At the LDA level, ordered Cd₀.₅Hg₀.₅BeTe₂ (P3m1) (remark: doubtful: it includes the strain energy of another functional's geometry) shows a ΔEf of -0.20 eV/atom.

According to r2SCAN, intermetallic TaMoRhPt (Pmmm) has a ΔEf of -0.50 eV/atom.

According to PET-OMAD-S (machine-learned potential), ordered Sr₀.₂₅Ca₀.₇₅S (P4/mmm) has a ΔEf of -2.20 eV/atom.

Measurements on Sr2PbO4 (Pbam) find a formation enthalpy of -1565 kJ/mol (powder, 298.15 K, isoperibol solution calorimetry in 6M HCl). According to PBEsol, strontium lead oxide (Sr₂PbO₄) (Cmce) has a ΔEf of -2.08 eV/atom.

At the rev-vdW-DF2 level, TaNbTiSnS8 (P-1) shows a ΔEf of -1.05 eV/atom.

According to optB88-vdW, zirconium molybdenum sulfide (ZrMoS₄) (R3m) has a ΔEf of -1.27 eV/atom.

According to r2SCAN, ordered Ru₃ZnSi₁.₅Ge₀.₅ (I4mm) has a ΔEf of -0.41 eV/atom.

According to PET-OMat-S (machine-learned potential), strontium lanthanum nickel nitride (SrLaNi₂N₂) (P-4m2) has a ΔEf of -0.76 eV/atom.